Calculated properties

[GGA-PBEsol] cubic cadmium(II) sulfide (F-43m, No. 216), +2% uniaxial strain along [001]: wavenumber of the lowest-lying optical phonon at the Brillouin zone centre (negative if imaginary) = 231.2 cm-1
[GGA-PBEsol] cubic lithium hydride (LiH) (Fm-3m, No. 225), +2% biaxial strain in the (001) plane, other dimensions held: wavenumber of the lowest-lying optical phonon at the Brillouin zone centre (negative if imaginary) = 546.7 cm-1, orientationally averaged electronic relative permittivity εr,∞ = 4.614, orientationally averaged refractive index in the long-wavelength limit = 2.148, birefringence Δn (ne − no) = -0.040; vs experimental value: unstrained LiH (Fm-3m): electronic permittivity 3.6 (table mostly at 300 K), refractive index 1.9 (prism indices at 436-589 nm extrapolated to infinite wavelength)
[SevenNet-0 (machine-learned potential)] NiCuAl2 (P4/mmm) (remark: doubtful: it relaxed to a cell whose proportions differ from the given one's by over 8%): wavenumber of the lowest-lying optical phonon at the Brillouin zone centre (negative if imaginary) = 69.42 cm-1
[MACE-MPA-0 (machine-learned potential)] tetragonal TaTiRu2 (P4/mmm, No. 123): wavenumber of the lowest-lying optical phonon at the Brillouin zone centre (negative if imaginary) = 99.41 cm-1
[Stillinger-Weber (force field)] ZnHgTe2 (R3m), +2% biaxial strain in the (0001) plane, other dimensions held: wavenumber of the lowest-lying optical phonon at the Brillouin zone centre (negative if imaginary) = 45.13 cm-1
[MACE-MPA-0 (machine-learned potential)] orthorhombic KScSn2O6 (Pmm2, No. 25): wavenumber of the lowest-lying optical phonon at the Brillouin zone centre (negative if imaginary) = -75.47 cm-1
[GGA-PBEsol] tetragonal lithium indium oxide: wavenumber of the lowest-lying optical phonon at the Brillouin zone centre (negative if imaginary) = 125.9 cm-1, orientationally averaged electronic relative permittivity εr,∞ = 4.411, orientationally averaged refractive index in the long-wavelength limit = 2.100, birefringence Δn (ne − no) = -0.012
[Stillinger-Weber (force field)] trigonal ordered Cd0.5Zn0.5S0.75Se0.25 (P3m1, No. 156), +0.5% biaxial strain in the (0001) plane: wavenumber of the lowest-lying optical phonon at the Brillouin zone centre (negative if imaginary) = 31.04 cm-1
[GGA-PBEsol] trigonal Rb4PtPdC4 (P-3m1, No. 164), +3% biaxial strain in the (0001) plane, other dimensions held: wavenumber of the lowest-lying optical phonon at the Brillouin zone centre (negative if imaginary) = 32.06 cm-1
[GGA-PBEsol] cubic zirconium nitride fluoride (ZrNF) (F-43m, No. 216): wavenumber of the lowest-lying optical phonon at the Brillouin zone centre (negative if imaginary) = 258.7 cm-1, orientationally averaged electronic relative permittivity εr,∞ = 6.832, orientationally averaged refractive index in the long-wavelength limit = 2.614, birefringence Δn (ne − no) = 0.000
[PET-OMat-S+D3(BJ) (machine-learned potential)] tetragonal In2AlPAs2 (I-4m2, No. 119): wavenumber of the lowest-lying optical phonon at the Brillouin zone centre (negative if imaginary) = 55.89 cm-1
[SevenNet-0 (machine-learned potential)] trigonal ordered In0.5Al0.5Sb (P3m1, No. 156), +2.4% biaxial strain in the (0001) plane: wavenumber of the lowest-lying optical phonon at the Brillouin zone centre (negative if imaginary) = 47.21 cm-1